Computed values

molybdenum(IV) selenide (space group P-6m2) (under 4 GPa) was studied in r2SCAN+rVV10, where its electron band mass equals 0.52 mₑ. In the lab, MoSe2 (1H monolayer, P63/mmc) shows an electron mass of 0.8 m_e (monolayer, temperature dependence of Shubnikov-de Haas oscillation amplitude). Li4SiGeS6 (space group P1) was studied in HSE06 hybrid DFT, where its electron band mass equals 1.18 mₑ. C4MnNS5 (space group C2/c) (under 2 GPa) was studied in DFT-LDA, where its electron band mass equals 2.05 mₑ. Within DFT-LDA, Cs2K3AuO2Te (space group P-4m2) (in the K3Rb2AuO2Te lattice) is found to have an electron band mass of 1.09 mₑ. Within SCAN, BaCaRuInO6 (space group F-43m) (remark: not the ground state) is found to have an electron band mass of 1.62 mₑ. Within DFT (PBEsol), BaSr2AlO4F (space group I4/mcm) (under biaxial strain of -1.6% in the (110) plane) is found to have an electron band mass of 1.23 mₑ. Within r2SCAN meta-GGA, tin(IV) oxide (space group I4/m) is found to have an electron band mass of 0.31 mₑ. Experiment gives SnO2 (P42/mnm) an electron mass of 0.3 m_e (density-of-states). Pb2Mg6Se4Te3S (space group Fmm2) was studied in DFT (PBEsol), where its electron band mass equals 0.33 mₑ.